PtGaGe [F4̄3m], point defect Ge_Pt×, supercell of 24 atoms
functional: DFT (PBEsol)
density of states within about 0.4 eV of the Fermi level: 0.322 states/eV per atom

ZnPbTi₄N₂ [P6̄m2]
functional: r2SCAN+rVV10+SOC
density of states within about 0.4 eV of the Fermi level: 0.549 states/eV per atom

ZrNi₂Si₂ [I4/mmm], point defect Mo_Zr, 1 out of 5
functional: DFT (r2SCAN)
density of states within about 0.4 eV of the Fermi level: 0.553 states/eV per atom

La₂CuIn₇ [P4mm], point defect V_In× (site 2 of 5), supercell of 30 atoms
functional: r2SCAN+D3(BJ)
density of states within about 0.4 eV of the Fermi level: 0.358 states/eV per atom

Sc₂HfTaC₄ [P2/m], point defect V_Sc× (site 1 of 2), supercell of 32 atoms
functional: AM05
density of states within about 0.4 eV of the Fermi level: 0.396 states/eV per atom

NbPd₆Cu [P4/mmm], point defect Cu_Nb×, supercell of 32 atoms
functional: r2SCAN+D3(BJ)
density of states within about 0.4 eV of the Fermi level: 0.826 states/eV per atom

Cr3Si-type Mo₃Al, point defect Fe_Mo, x_Fe = 16.7%
functional: DFT (PBEsol)
density of states within about 0.4 eV of the Fermi level: 0.647 states/eV per atom

Mg₂ZrFeRh₄ [P4/mmm], point defect Li_Mg (site 1 of 2), 1 out of 8
functional: r2SCAN+rVV10
density of states within about 0.4 eV of the Fermi level: 0.327 states/eV per atom
spin polarisation near the Fermi level: -0.87 %
net spin moment of the cell: 17.07 μB
largest spin moment on one atom: 3.483 μB

Y3Cu9ZnGa5 [C2/c], far pair
functional: DFT (r2SCAN)
density of states within about 0.4 eV of the Fermi level: 0.444 states/eV per atom
interaction energy of the pair (negative for attraction): -0.005 eV

Nb₆MoRu [Pm3̄], point defect Ta_Nb, 1 out of 24
functional: DFT (r2SCAN)
density of states within about 0.4 eV of the Fermi level: 0.940 states/eV per atom

CaRuBi2O8 [P2/m], neutral O vacancy (site 1 of 3), 24-atom cell
functional: hybrid DFT (HSE06)
density of states within about 0.4 eV of the Fermi level: 0.286 states/eV per atom

La6SiP2S3 [C2/m], neutral P vacancy, 36-atom cell
functional: DFT (PBEsol)
remark: doubtful: it relaxed to a cell whose proportions differ from the given one's by over 8%
density of states within about 0.4 eV of the Fermi level: 0.446 states/eV per atom

Sc2Ir3Rh3B4 [P2/m], Ru substituting for Ir (site 1 of 2), 1 in 6
functional: r2SCAN+rVV10
density of states within about 0.4 eV of the Fermi level: 0.304 states/eV per atom
spin polarisation near the Fermi level: 15.72 %
largest spin moment on one atom: 0.210 μB

TiMo₃Se₇Te [P1]
functional: DFT (r2SCAN)
density of states within about 0.4 eV of the Fermi level: 0.374 states/eV per atom

ScTi3Fe8 [R3m], Cu substituting for Fe (site 1 of 4), 1 in 24
functional: DFT (r2SCAN)
remark: doubtful
density of states within about 0.4 eV of the Fermi level: 0.625 states/eV per atom
spin polarisation near the Fermi level: -20.69 %
net spin moment of the cell: 38.11 μB
largest spin moment on one atom: 2.551 μB

Nb8Pd [I4/mmm]
functional: DFT (PBEsol)
density of states within about 0.4 eV of the Fermi level: 0.917 states/eV per atom

L21 NbCo₂Al
functional: hybrid DFT (HSE06)
density of states within about 0.4 eV of the Fermi level: 0.214 states/eV per atom
largest spin moment on one atom: 1.383 μB
experiment: ordered moment = 0.67 μB (for Co)

Y4Zn3In [R-3m]
functional: DFT (PBEsol)
density of states within about 0.4 eV of the Fermi level: 0.820 states/eV per atom

CrZrTaC₃ [Imm2], point defect N_C (site 1 of 3), 1 out of 15
functional: DFT (r2SCAN)
density of states within about 0.4 eV of the Fermi level: 0.232 states/eV per atom
spin polarisation near the Fermi level: 24.62 %
net spin moment of the cell: 13.15 μB
largest spin moment on one atom: 2.451 μB

La₄Pt₃Ag [Pmm2], point defect Zn_Ag, 1 out of 4
functional: BEEF-vdW
density of states within about 0.4 eV of the Fermi level: 0.843 states/eV per atom

YCu₂Ga₂ [I4/mmm], point defect Y_Ga×, supercell of 25 atoms
functional: DFT-LDA
density of states within about 0.4 eV of the Fermi level: 0.504 states/eV per atom

ordered Ba₀.₇₅Sr₀.₂₅Mg [P4/mmm]
functional: DFT (r2SCAN)
density of states within about 0.4 eV of the Fermi level: 0.930 states/eV per atom

ordered TaW₀.₅Mo₀.₅N₂ [P3m1]
functional: DFT (PBEsol)
density of states within about 0.4 eV of the Fermi level: 0.302 states/eV per atom

BaMg₆Ag₂ [P4/mmm], point defect In_Mg (site 2 of 3), x_In = 2.08%
functional: DFT-LDA
density of states within about 0.4 eV of the Fermi level: 0.487 states/eV per atom

Ta₂Nb₂Ru [I4/mmm], point defect Ti_Ta, 1 out of 10
functional: DFT (PBEsol)
density of states within about 0.4 eV of the Fermi level: 0.660 states/eV per atom

TiTa₃NbC₄ [Cm]
functional: HISS+SOC
density of states within about 0.4 eV of the Fermi level: 0.257 states/eV per atom

YCuAl [P31m]
functional: hybrid DFT (HSE06)
density of states within about 0.4 eV of the Fermi level: 0.463 states/eV per atom

ordered Ba₀.₅Ca₁.₅SrFeO₆ [P4̄]
functional: vdW-DF
remark: doubtful
density of states within about 0.4 eV of the Fermi level: 0.376 states/eV per atom
spin polarisation near the Fermi level: -49.60 %

ScRhPt₂ [C2/m]
functional: SOGGA11
density of states within about 0.4 eV of the Fermi level: 0.836 states/eV per atom

Pt₂Ni₃ [I4/mmm], point defect Cu_Pt, 1 out of 10
functional: hybrid DFT (HSE06)
remark: doubtful: the cells may be in different spin or electronic states, so their differences needn't come from the stated change
density of states within about 0.4 eV of the Fermi level: 0.346 states/eV per atom
spin polarisation near the Fermi level: -23.43 %
net spin moment of the cell: 16.45 μB
largest spin moment on one atom: 1.231 μB

SrRhGa₃ [I4mm], point defect V_Rh×, supercell of 25 atoms
functional: rev-vdW-DF2
density of states within about 0.4 eV of the Fermi level: 0.528 states/eV per atom

Mg₃Hf₂TaN₆ [C2/m], point defect V_Hf×, supercell of 36 atoms
functional: hybrid DFT (HSE06)
density of states within about 0.4 eV of the Fermi level: 0.231 states/eV per atom